| Compound | Space group | Case | Functional | Remark | Ionisation energy [eV] | measured |
|---|---|---|---|---|---|---|
| (1 0 0) In2PAs surface | Pmn21 | 6.4 Å thick film | WC | - | 5.07 | - |
| 2H-plumbous iodide | - | sheet, 1 ML | LDA | - | 6.57 | - |
| (0 1 0) monoclinic caustic soda surface | - | 8.4 Å thick film | GGA-PBEsol | - | 4.23 | - |
| (11-20) Mg2CdZnO4 surface | P3m1 | 6.7 Å thick film | GGA-PBE | - | 5.75 | - |
| (0 0 1) rutile germanium(IV) oxide surface | - | 5.8 Å thick film | r²SCAN | - | 8.61 | - |
| (0 0 1) titanium(IV) oxide-II surface | Pbcn | 9.8 Å thick film | PBEsol+U | - | 6.94 | TiO2 (P42/mnm): ionisation energy 7.57 eV (single crystal, (001) face, UPS work function plus XPS valence-band edge) |
| (11-20) InGaAlAs3 surface | P3m1 | 4.2 Å thick film | HSE06@PBE | - | 5.73 | - |
| (0 1 0) Ga3AlP3As surface | Cm | 5.9 Å thick film | GGA-PBE | - | 5.39 | - |
| karrooite (magnesium dititanate) | - | (0 0 1) surface, 15.0 Å thick film | GGA-PBE | - | 6.14 | - |
| (0 0 1) Na2CuInP2 surface | P-4m2 | 7.1 Å thick film | HSE | - | 2.52 | - |
| Cd2SSe | Pmn21 | (100) surface, 8.3 Å film | HSE06@PBE | - | 6.52 | - |
| (1 1 0) In3PAs2 surface | C2221 | 17.1 Å thick film | GGA-PBEsol | - | 4.89 | - |
| CsInSe3 | P21/c | (100) surface, 8.0 Å film | GGA-PBEsol | - | 4.71 | - |
| (10-10) 2H-gallium(III) antimonide surface | - | 7.6 Å thick film | GGA-PBE | - | 4.59 | GaSb (F-43m): ionisation energy 4.91 eV |
| Al4Te2SeS | - | sheet | HSE | doubtful | 5.42 | - |
| (0 0 1) B1 yttrium(III) nitride surface | - | 4.9 Å thick film | HSE06@PBE | - | 3.66 | - |
| (10-10) 4H-carborundum surface | - | H-terminated 10.7 Å slab | r²SCAN | - | 5.20 | - |
| (11-20) GaBSb2 surface | R3m | 8.0 Å thick film | GGA-PBEsol | - | 4.67 | - |
| cerussite (lead(II) carbonate) | - | (0 1 0) surface, 5.2 Å thick film | HSE06@PBE | - | 7.91 | - |
| (11-20) PdPtF6 surface | R-3 | 7.9 Å thick film | r²SCAN | - | 8.05 | - |
| BaHCl | P4/nmm | (100) surface, 8.7 Å film | GGA-PBE | - | 4.81 | - |
| germanium disulphide | P42/nmc | sheet, thickness of 4 layers | HSE06@PBE | - | 6.34 | - |
| (1 1 1) diamond cubic elemental silicon surface | - | H-terminated 9.4 Å slab | GGA-PBE | - | 4.84 | - |
| (1 0 0) SrCu2O3 surface | Cmmm | 4.0 Å thick film | GGA-PBE | - | 4.50 | - |